DFT results

Within DFT-PBEsol, zinc-blende AlAs (F-43m) (-1% uniaxial strain along [111]) is found to have a bulk modulus B0 of 74 GPa. In experiments on unstrained AlAs (zincblende, F-43m), the bulk modulus is 77 GPa.
Within PET-OMAD-S (machine-learned potential), NiSbY (F4̄3m) is found to have a bulk modulus B0 of 96 GPa.
Within PBE+D3(BJ), rocksalt lithium chloride is found to have a bulk modulus B0 of 37 GPa. Measurements on it find a bulk modulus of 29.8 GPa (rocksalt, 293 K).
CuPdSn₂ (P3̄m1) was studied in DFT-PBEsol, where its bulk modulus B0 equals 106 GPa.
Ru3Ag (P4/mmm) was studied in PET-OMAD-S (machine-learned potential), where its bulk modulus B0 equals 237 GPa.
TiTaCN (P4/mmm) was studied in MACE-MPA-0 (machine-learned potential), where its bulk modulus B0 equals 309 GPa.
Within DFT-PBEsol, galena (PbS) (Fm-3m) (started as Pmmn) is found to have a bulk modulus B0 of 60 GPa. Experiment gives it a bulk modulus of 59.3 GPa (galena, single crystal, 298 K, from single-crystal elastic constants).
strontium disilicide (SrSi₂) (P3̄m1) was studied in PET-OMat-S (machine-learned potential), where its bulk modulus B0 equals 54 GPa. In experiments on SrSi2 (SrSi2 type, P4332), the bulk modulus is 50.3 GPa.
rocksalt sodium iodide was studied in DFT (LDA), where its bulk modulus B0 equals 21 GPa. Measurements on NaI (Fm-3m) find a bulk modulus of 15.95 GPa.
Within DFT-PBEsol, NiSc (Pm3̄m) (under 4 GPa) is found to have a bulk modulus B0 of 135 GPa.
B₈Hf₃Ta (P6/mmm) was studied in PET-OMAD-S (machine-learned potential), where its bulk modulus B0 equals 231 GPa.
carborundum (SiC) (Cmmm) (+2.25% [010]/[100] shear strain) was studied in PBE+D3(BJ), where its bulk modulus B0 equals 118 GPa. Experimentally, unstrained SiC (β (cubic), F-43m) has a bulk modulus of 224 GPa.